crystal & space group & measured & method & result \\
\hline
Al2GeS & I-42d & - & Boltzmann equation in r2SCAN & coherence fraction κ_C/(κ_P + κ_C) at 300 K from r2SCAN BTE calculations 1.50 %; κ_L anisotropy (max/min) at 300 K from the r²SCAN phonon BTE 1.06; r2SCAN BTE phonon thermal conductivity κ_ph in the direction of poorest heat conduction at 300 K 16.35 W/mK; mean ratio of phonon line width to phonon frequency at 300 K (DFT-BTE, r2SCAN) 0.71 %; orientation-averaged phonon thermal conductivity at 300 K from r²SCAN Boltzmann transport calculations 16.70 W/mK \\
Ca2Al2O5 & Ima2 & - & Boltzmann equation in r2SCAN & coherence fraction κ_C/(κ_P + κ_C) at 300 K from r2SCAN BTE calculations 16.16 %; κ_L anisotropy (max/min) at 300 K from the r²SCAN phonon BTE 1.34; r2SCAN BTE phonon thermal conductivity κ_ph in the direction of poorest heat conduction at 300 K 4.64 W/mK; mean relative phonon linewidth at 300 K (r2SCAN) 3.7 %; orientation-averaged phonon thermal conductivity at 300 K from r²SCAN Boltzmann transport calculations 5.46 W/mK \\
CsGaP2 & Cmme & - & Boltzmann equation in r2SCAN & coherence fraction κ_C/(κ_P + κ_C) at 300 K from r2SCAN BTE calculations 3.55 %; κ_L anisotropy (max/min) at 300 K from the r²SCAN phonon BTE 3.19; r2SCAN BTE phonon thermal conductivity κ_ph in the direction of poorest heat conduction at 300 K 0.76 W/mK; mean ratio of phonon line width to phonon frequency at 300 K (DFT-BTE, r2SCAN) 2.04 %; orientation-averaged phonon thermal conductivity at 300 K from r²SCAN Boltzmann transport calculations 1.78 W/mK \\
KTP-type KGa(PO4)F & - & - & Boltzmann equation in r2SCAN & coherence fraction κ_C/(κ_P + κ_C) at 300 K from r2SCAN BTE calculations 33.33 %; mean ratio of phonon line width to phonon frequency at 300 K (DFT-BTE, r2SCAN) 2.50 %; κ_l,avg at T = 300 K (r²SCAN) 1.8 W/mK \\
BaMgHgSb2 & P3m1 & - & Boltzmann equation in r2SCAN+rVV10 & coherence fraction κ_C/(κ_P + κ_C) at 300 K from r2SCAN BTE calculations 4.25 %; mean ratio of phonon line width to phonon frequency at 300 K (DFT-BTE, r2SCAN) 2.88 % \\
delafossite CuInO2 & R-3m & - & Boltzmann equation in r2SCAN & coherence fraction κ_C/(κ_P + κ_C) at 300 K from r2SCAN BTE calculations 0.37 %; κ_L anisotropy (max/min) at 300 K from the r²SCAN phonon BTE 1.40; r2SCAN BTE phonon thermal conductivity κ_ph in the direction of poorest heat conduction at 300 K 26.49 W/mK; mean ratio of phonon line width to phonon frequency at 300 K (DFT-BTE, r2SCAN) 1.11 %; orientation-averaged phonon thermal conductivity at 300 K from r²SCAN Boltzmann transport calculations 30.03 W/mK \\
PbSnTe2 & R-3m & Pb0.5Sn0.5Te (alloy, Fm-3m): thermal conductivity 0.77 W/(m K) (295 K, less the electrons' part) & Boltzmann equation in r2SCAN+rVV10 & coherence fraction κ_C/(κ_P + κ_C) at 300 K from r2SCAN BTE calculations 21.00 %; κ_L anisotropy (max/min) at 300 K from the r²SCAN phonon BTE 1.03; r2SCAN BTE phonon thermal conductivity κ_ph in the direction of poorest heat conduction at 300 K 1.11 W/mK; mean ratio of phonon line width to phonon frequency at 300 K (DFT-BTE, r2SCAN) 6.50 %; orientation-averaged phonon thermal conductivity at 300 K from r²SCAN Boltzmann transport calculations 1.14 W/mK \\
Sc6IrO12 & R-3 & - & Boltzmann equation in r2SCAN & coherence fraction κ_C/(κ_P + κ_C) at 300 K from r2SCAN BTE calculations 11.63 %; mean ratio of phonon line width to phonon frequency at 300 K (DFT-BTE, r2SCAN) 2.25 % \\
BePd2S3 & C2/m & - & Boltzmann equation in r2SCAN & coherence fraction κ_C/(κ_P + κ_C) at 300 K from r2SCAN BTE calculations 0.39 %; κ_L anisotropy (max/min) at 300 K from the r²SCAN phonon BTE 2.44; r2SCAN BTE phonon thermal conductivity κ_ph in the direction of poorest heat conduction at 300 K 13.91 W/mK; mean ratio of phonon line width to phonon frequency at 300 K (DFT-BTE, r2SCAN) 0.65 %; κ_l,avg at T = 300 K (r²SCAN) 22.3 W/mK \\
GaGeAs & P3m1 & - & Boltzmann equation in r2SCAN+rVV10 & coherence fraction κ_C/(κ_P + κ_C) at 300 K from r2SCAN BTE calculations 0.74 %; κ_L anisotropy (max/min) at 300 K from the r²SCAN phonon BTE 1.22; r2SCAN BTE phonon thermal conductivity κ_ph in the direction of poorest heat conduction at 300 K 33.28 W/mK; mean ratio of phonon line width to phonon frequency at 300 K (DFT-BTE, r2SCAN) 0.52 %; mean phonon thermal conductivity κ_ph at 300 K calculated using r2SCAN with van der Waals corrections 38.2 W/mK \\
NiSi3P4 & I-42m & thermal conductivity 10 W/(m K) (polycrystal, 300 K, PPMS thermal transport option) & Boltzmann equation in r2SCAN & coherence fraction κ_C/(κ_P + κ_C) at 300 K from r2SCAN BTE calculations 0.00 %; κ_L anisotropy (max/min) at 300 K from the r²SCAN phonon BTE 1.16; r2SCAN BTE phonon thermal conductivity κ_ph in the direction of poorest heat conduction at 300 K 41.94 W/mK; mean ratio of phonon line width to phonon frequency at 300 K (DFT-BTE, r2SCAN) 0.40 %; κ_l,avg at T = 300 K (r²SCAN) 46.39 W/mK \\
SiS & Cmc2_1 & - & Boltzmann equation in r2SCAN+rVV10 & coherence fraction κ_C/(κ_P + κ_C) at 300 K from r2SCAN BTE calculations 0.90 %; κ_L anisotropy (max/min) at 300 K from the r²SCAN phonon BTE 15.44; r2SCAN BTE phonon thermal conductivity κ_ph in the direction of poorest heat conduction at 300 K 1.39 W/mK; mean ratio of phonon line width to phonon frequency at 300 K (DFT-BTE, r2SCAN) 1.81 %; orientation-averaged phonon thermal conductivity at 300 K from r²SCAN Boltzmann transport calculations 13.07 W/mK \\
InAsS4 & I-4 & - & Boltzmann equation in r2SCAN+rVV10 & coherence fraction κ_C/(κ_P + κ_C) at 300 K from r2SCAN BTE calculations 2.00 %; κ_L anisotropy (max/min) at 300 K from the r²SCAN phonon BTE 1.54; r2SCAN BTE phonon thermal conductivity κ_ph in the direction of poorest heat conduction at 300 K 2.19 W/mK; mean ratio of phonon line width to phonon frequency at 300 K (DFT-BTE, r2SCAN) 1.20 %; mean phonon thermal conductivity κ_ph at 300 K calculated using r2SCAN with van der Waals corrections 2.6 W/mK \\
Zn2AuInTe4 & Pmn21 & - & Boltzmann equation in r2SCAN & coherence fraction κ_C/(κ_P + κ_C) at 300 K from r2SCAN BTE calculations 13.16 %; κ_L anisotropy (max/min) at 300 K from the r²SCAN phonon BTE 1.63; r2SCAN BTE phonon thermal conductivity κ_ph in the direction of poorest heat conduction at 300 K 0.62 W/mK; mean ratio of phonon line width to phonon frequency at 300 K (DFT-BTE, r2SCAN) 4.62 %; orientation-averaged phonon thermal conductivity at 300 K from r²SCAN Boltzmann transport calculations 0.86 W/mK \\
Zn2AuInSn2Te8 & P222 & - & Boltzmann equation in r2SCAN+rVV10 & coherence fraction κ_C/(κ_P + κ_C) at 300 K from r2SCAN BTE calculations 7.71 %; κ_L anisotropy (max/min) at 300 K from the r²SCAN phonon BTE 1.22; r2SCAN BTE phonon thermal conductivity κ_ph in the direction of poorest heat conduction at 300 K 0.97 W/mK; mean ratio of phonon line width to phonon frequency at 300 K (DFT-BTE, r2SCAN) 2.01 %; orientation-averaged phonon thermal conductivity at 300 K from r²SCAN Boltzmann transport calculations 1.07 W/mK \\
Ge2SiAs & R-3m & - & Boltzmann equation in r2SCAN+D4 & coherence fraction κ_C/(κ_P + κ_C) at 300 K from r2SCAN BTE calculations 0.41 %; orientation-averaged phonon thermal conductivity at 300 K from r²SCAN Boltzmann transport calculations 32.07 W/mK; mean phonon Γ/ω (r2SCAN+vdW, 300 K) 0.4 %; lattice thermal conductivity along the least conductive direction at 300 K (dispersion-corrected r2SCAN) 3.64 W/mK; κ_L anisotropy (max/min) at 300 K from the r²SCAN phonon BTE 12.71 \\
Mg2SiO4 & Cmc21 & Mg2SiO4 (forsterite, Pnma): thermal conductivity 5.12 W/(m K) (average over directions) & Boltzmann equation in r2SCAN & coherence fraction κ_C/(κ_P + κ_C) at 300 K from r2SCAN BTE calculations 8.21 %; κ_L anisotropy (max/min) at 300 K from the r²SCAN phonon BTE 2.07; r2SCAN BTE phonon thermal conductivity κ_ph in the direction of poorest heat conduction at 300 K 6.77 W/mK; mean ratio of phonon line width to phonon frequency at 300 K (DFT-BTE, r2SCAN) 2.51 %; κ_l,avg at T = 300 K (r²SCAN) 9.9 W/mK \\
Y4Mg3In14Sn3N24 & Cm & - & Boltzmann equation in r2SCAN & coherence fraction κ_C/(κ_P + κ_C) at 300 K from r2SCAN BTE calculations 2.00 %; mean ratio of phonon line width to phonon frequency at 300 K (DFT-BTE, r2SCAN) 0.50 %; average lattice thermal conductivity at 300 K for a grain size of 50 nm (r2SCAN) 5.5 W/mK \\
diamond cubic Si & - & thermal conductivity 150 W/(m K) (bulk) & Boltzmann equation in r2SCAN & coherence fraction κ_C/(κ_P + κ_C) at 300 K from r2SCAN BTE calculations 0.53 %; κ_L anisotropy (max/min) at 300 K from the r²SCAN phonon BTE 1.00; r2SCAN BTE phonon thermal conductivity κ_ph in the direction of poorest heat conduction at 300 K 159.73 W/mK; mean relative phonon linewidth at 300 K (r2SCAN) 0.3 %; orientation-averaged phonon thermal conductivity at 300 K from r²SCAN Boltzmann transport calculations 159.73 W/mK \\
Nd2MgSnO6 & P21/c & - & Boltzmann equation in r2SCAN & coherence fraction κ_C/(κ_P + κ_C) at 300 K from r2SCAN BTE calculations 7.00 %; κ_L anisotropy (max/min) at 300 K from the r²SCAN phonon BTE 1.17; r2SCAN BTE phonon thermal conductivity κ_ph in the direction of poorest heat conduction at 300 K 4.62 W/mK; mean ratio of phonon line width to phonon frequency at 300 K (DFT-BTE, r2SCAN) 2.30 %; κ_l,avg at T = 300 K (r²SCAN) 5.12 W/mK \\
Cs2CuNbTe4 & Fddd & - & Boltzmann equation in r2SCAN & coherence fraction κ_C/(κ_P + κ_C) at 300 K from r2SCAN BTE calculations 19.73 %; κ_L anisotropy (max/min) at 300 K from the r²SCAN phonon BTE 4.04; r2SCAN BTE phonon thermal conductivity κ_ph in the direction of poorest heat conduction at 300 K 0.20 W/mK; mean ratio of phonon line width to phonon frequency at 300 K (DFT-BTE, r2SCAN) 5.89 %; κ_l,avg at T = 300 K (r²SCAN) 0.44 W/mK \\
CrRh3O6 & R-3 & - & Boltzmann equation in r2SCAN & coherence fraction κ_C/(κ_P + κ_C) at 300 K from r2SCAN BTE calculations 1.00 %; mean ratio of phonon line width to phonon frequency at 300 K (DFT-BTE, r2SCAN) 0.50 % \\
Sc4C3 & I-43d & - & Boltzmann equation in r2SCAN & coherence fraction κ_C/(κ_P + κ_C) at 300 K from r2SCAN BTE calculations 7.31 %; κ_L anisotropy (max/min) at 300 K from the r²SCAN phonon BTE 1.00; r2SCAN BTE phonon thermal conductivity κ_ph in the direction of poorest heat conduction at 300 K 10.56 W/mK; mean ratio of phonon line width to phonon frequency at 300 K (DFT-BTE, r2SCAN) 1.03 %; orientation-averaged phonon thermal conductivity at 300 K from r²SCAN Boltzmann transport calculations 10.56 W/mK \\
YAsO4 & P2_1/c & - & Boltzmann equation in r2SCAN & coherence fraction κ_C/(κ_P + κ_C) at 300 K from r2SCAN BTE calculations 15.24 %; κ_L anisotropy (max/min) at 300 K from the r²SCAN phonon BTE 1.11; r2SCAN BTE phonon thermal conductivity κ_ph in the direction of poorest heat conduction at 300 K 3.01 W/mK; mean ratio of phonon line width to phonon frequency at 300 K (DFT-BTE, r2SCAN) 2.18 %; orientation-averaged phonon thermal conductivity at 300 K from r²SCAN Boltzmann transport calculations 3.14 W/mK \\